Calculated properties

With SCAN+rVV10, we obtain for RbCuWO4 (I-4) a calculated smallest direct gap of 2.141 eV. With HSE06, we obtain for Al2BAs3 (Imm2) (+1.5% shear strain between [001] and [100]) a calculated smallest direct gap of 1.749 eV. Calculations on C10H5ClF2P2OS (P-1) with HSE06+D3(BJ) yield a calculated smallest direct gap of 3.039 eV. With DD-r2SCANH, we obtain for Li2RaGeSe4 (I-42m) (-2.4% uniaxial strain along [100]) a calculated smallest direct gap of 2.944 eV. With HSE06, we obtain for CsK2Ag3C6 (C2/m) a calculated smallest direct gap of 3.788 eV and a hole mass (harmonic mean over directions) of 1.022 m_e. Calculations on TlGaF6 (R-3) (+3% biaxial strain in the (0001) plane, other dimensions held) with revM06 yield a calculated smallest direct gap of 7.149 eV. With B1WC, we obtain for SrO3 (P-421m) a calculated smallest direct gap of 4.376 eV. Calculations on AcInOS2 (P4/nmm) with RS-DDH yield a calculated smallest direct gap of 2.762 eV. Calculations on BiO2 (C2/c) with r²SCAN yield a calculated smallest direct gap of 1.667 eV. When it is measured, the optical gap is 2.0 eV (at an unstated temperature). With revM11, we obtain for Cs2Au2SeS5 (C2) a calculated smallest direct gap of 7.705 eV. With PBEsol, we obtain for ordered PbS0.25Te0.75 (R-3m) (+3% biaxial strain in the (0001) plane, other dimensions held) a calculated smallest direct gap of 0.463 eV. Calculations on GeSi2O6 (C222) with HSE06@PBE yield a calculated smallest direct gap of 6.711 eV. With r2SCAN+D3(BJ), we obtain for BaCuSeF (P4/nmm) a calculated smallest direct gap of 1.729 eV. As measured, it has a band gap of 3.0 eV (298 K, bulk sample, undoped). Calculations on ordered Sn0.5Si2.5N4 (Pm) (+6.75% shear strain between [010] and [001]) with PBEsol yield a calculated smallest direct gap of 3.092 eV. With HSE06, we obtain for Lu2Cu2SrPbSe6 (Amm2) a calculated smallest direct gap of 2.324 eV. Calculations on Zn4SiGe3O12 (Cm) (+3% biaxial strain in the (010) plane) with evGW0@r2SCAN yield a calculated smallest direct gap of 6.076 eV. Calculations on C6H8N2O2 (P21/c) with RS-DDH yield a calculated smallest direct gap of 4.569 eV. With r2SCAN50, we obtain for chalcopyrite ZnSnAs2 (I-42d) a calculated smallest direct gap of 2.715 eV. Measurements on it find a band gap of 0.7 eV. Calculations on MgCd2Hg2Te5 (Imm2) (+4.5% biaxial strain in the (001) plane) with HSE06 yield a calculated smallest direct gap of 0.768 eV, an energy relative to the unstrained cell of 16.56 meV/atom and a mean in-plane stress, positive in tension of 1.673 GPa. With HSE06, we obtain for Y3Sc2Ga2N7 (I4/mmm) (on the lattice of Y3Sc2In2N7) a calculated smallest direct gap of 1.087 eV. Calculations on ordered PbTe0.5S0.5 (P4/mmm) with HSE06 yield a calculated smallest direct gap of 0.487 eV. With DD-RSH-CAM, we obtain for Y2NiZnO6 (R-3) a calculated smallest direct gap of 3.650 eV. Calculations on HgSb2SeSCl2 (Cm) (+2% biaxial strain in the (100) plane, other dimensions held) with PBEsol yield a calculated smallest direct gap of 0.883 eV. Calculations on Cd7STe6 (R3m) (+1% biaxial strain in the (0001) plane, other dimensions held) with r²SCAN yield a calculated smallest direct gap of 0.783 eV. With r2SCAN-L, we obtain for Sn4TeS7 (P3m1) a calculated smallest direct gap of 1.077 eV. With HSE06+D3, we obtain for AlPSe (P21/m) a calculated smallest direct gap of 1.653 eV, a shear modulus (Hill average) of 10.05 GPa, a Young's modulus (Hill average) of 25.56 GPa and a Poisson's ratio (Hill average) of 0.272. With non-SCC DFTB+LJ (tight binding), we obtain for C4H9N (P21/c) (+2.25% shear strain between [100] and [010]) (remark: doubtful: the cell may not be fully relaxed) a calculated smallest direct gap of 13.65 eV. With HSE12s, we obtain for zinc-blende CdSe (F-43m) (+0.8% biaxial strain in the (110) plane) a calculated smallest direct gap of 1.544 eV and a hole mass (harmonic mean over directions) of 0.306 m_e. As measured, unstrained CdSe (P63mc) has a hole mass of 0.6 m_e (density-of-states). As measured, unstrained CdSe (sphalerite, F-43m) has a band gap of 1.7 eV (300 K, direct). Calculations on Mg5ZnSe5Te (P3) with ωB97X yield a calculated smallest direct gap of 7.608 eV. With DD-RSH-CAM, we obtain for PbGeTeO6 (P312) a calculated smallest direct gap of 4.905 eV. Calculations on Hf2Ag2ZnF14 (C2/m) (at 5 GPa) with PBEsol yield a calculated smallest direct gap of 0.889 eV. Calculations on Sr2NH (Fd-3m) (on the lattice of Sr2NF) with HSE06 yield a calculated smallest direct gap of 2.560 eV and a hole mass (harmonic mean over directions) of 4.122 m_e.